Calculated properties

With GGA-PBEsol, we obtain for In<sub>3</sub>GaP<sub>3</sub>Sb (space group Amm2, no. 38) (remark: without LO-TO splitting) a top zone-centre optical mode of 323 1/cm.

Calculations on In3Al2P2As3 (space group Imm2) with HSE06 hybrid DFT yield a calculated VBM–CBM gap of 1.49 eV.

With GGA-PBEsol, we obtain for Hf<sub>3</sub>W (space group Immm, no. 71) a density of electronic states g(E) within roughly 0.2 eV on either side of the Fermi level of 0.993 states/eV per atom, an average band velocity magnitude at E<sub>F</sub> of 3.688 10⁵ m/s, a shear modulus (VRH average) of 58.41 GPa, a VRH Young's modulus of 152.8 GPa, a ν (Hill average) of 0.308 and a polycrystalline longitudinal sound velocity of 3.738 km/s.

With GGA-PBEsol, we obtain for MnCu<sub>2</sub> (space group P2<sub>1</sub>/m, no. 11) a volume per atom of 11.8 Å³/atom.

With TASK, we obtain for AgAu<sub>3</sub>Ga<sub>4</sub>O<sub>8</sub> (space group R-3m, no. 166) a reciprocal of the direction-averaged inverse hole effective mass of 0.386 m_e.

Calculations on Pd3Hg4 (space group Immm) with MACE-MPA-0 (machine-learned potential) yield a shear modulus (VRH average) of 17.09 GPa, a VRH Young's modulus of 48.01 GPa, a ν (Hill average) of 0.404, a polycrystalline longitudinal sound velocity of 2.747 km/s, a transverse wave speed c<sub>T</sub> in a polycrystalline solid of 1.101 km/s and a Debye temperature Θ<sub>D</sub> from the average sound velocity of 139.4 K.

With HISS, we obtain for C10F8 (space group P21/c) (+0.8% uniaxial strain along [010]) a calculated smallest direct gap of 4.274 eV.

Calculations on Sr<sub>2</sub>Ga<sub>2</sub>Bi (space group Cmmm, no. 65) with BLYP yield a volume per atom of 32.0 Å³/atom.

With r²SCAN-L, we obtain for Ba2PtNiSe6 (space group Fm-3m) a volume per atom of 24.9 Å³/atom.

With GGA-PBEsol, we obtain for Pb<sub>2</sub>ZrTiN<sub>4</sub> (space group P4mm, no. 99) (at the lattice parameters of Ba<sub>2</sub>ZrTiN<sub>4</sub>) a calculated VBM–CBM gap of 0.43 eV.

Calculations on Ca<sub>3</sub>YTe<sub>4</sub> (space group Cmmm, no. 65) with GGA-PBEsol yield a calculated VBM–CBM gap of 0.00 eV.

Calculations on GaGeS<sub>3</sub> (space group P-31m, no. 162) with vdW-DF3-opt2 yield a reciprocal of the direction-averaged inverse hole effective mass of 0.989 m_e.

With GGA-PBEsol, we obtain for CrCoPt<sub>2</sub> (space group P4/mmm, no. 123) (+3% equibiaxial strain in (001)) (remark: doubtful) a lattice constant a of 3.903 angstrom, a c lattice constant of 3.581 angstrom, a crystallographic density D<sub>x</sub> of 15.26 g/cm3, an average nearest-neighbor distance of 2.648 angstrom, a minimum first-shell distance around Pt of 2.648 angstrom and a distance from platinum to the furthest atom in its first coordination sphere of 2.760 angstrom. When unstrained CrCoPt2 (P4/mmm) is measured, a = 3.819, c = 3.746 Å (diffraction).

Calculations on AuSbSe (space group C2/m, no. 12) with rMGGAC yield a density of electronic states g(E) within roughly 0.2 eV on either side of the Fermi level of 0.187 states/eV per atom.

With vdW-DF2, we obtain for CoIn<sub>2</sub> (space group Fddd, no. 70) a calculated VBM–CBM gap of 0.00 eV.

Calculations on D023 MnPd<sub>3</sub> with r2SCAN meta-GGA (remark: not the ground state) yield an E<sub>f</sub> of -0.37 eV atom⁻¹.

Calculations on Y<sub>2</sub>WMoSi<sub>2</sub>C (space group Cm, no. 8) with SOGGA11 yield a calculated VBM–CBM gap of 0.00 eV.

With r2SCAN meta-GGA, we obtain for WTeO<sub>6</sub> (space group P2/m, no. 10) a volume per atom of 14.6 Å³/atom.

With SevenNet-0+D3(BJ) (machine-learned potential), we obtain for Ga<sub>3</sub>Al<sub>5</sub>N<sub>8</sub> (space group P1, no. 1) (P1 ordered phase, 50% dissimilar pairs) a total energy with respect to the Pm configuration with 50% unlike-atom pairs of -4.356 meV/atom.

With GGA-PBEsol, we obtain for Co<sub>4</sub>Ga<sub>3</sub>Ge (space group R-3m, no. 166) a transverse wave speed c<sub>T</sub> in a polycrystalline solid of 2.791 km/s and a Debye temperature Θ<sub>D</sub> from the average sound velocity of 412.6 K.

Calculations on CaPb<sub>3</sub>Ge<sub>2</sub>O<sub>8</sub> (space group C2, no. 5) (-1% uniaxial strain parallel to [010]) with r²SCAN+SOC yield an effective mass of electrons of 1.27 m_e.

With r2SCAN meta-GGA, we obtain for In<sub>5</sub>AlP<sub>2</sub>As<sub>4</sub> (space group P4mm, no. 99) (-1% uniaxial strain parallel to [110]) a density of electronic states g(E) within roughly 0.4 eV on either side of the Fermi level of 0.410 states/eV per atom.

With MACE-MPA-0 (machine-learned potential), we obtain for PuB<sub>12</sub> (space group Fm-3m, no. 225) (+1% uniaxial strain parallel to [001]) an energy difference ΔE with respect to the unstrained lattice of 0.542 meV/atom and a longitudinal stress in uniaxial tension (+) or compression (−) of 2.228 GPa.

Calculations on Fe4PtPd (space group F-43m) (-1% uniaxial strain along [001]) with GGA-PBEsol yield a volume per atom of 12.2 Å³/atom.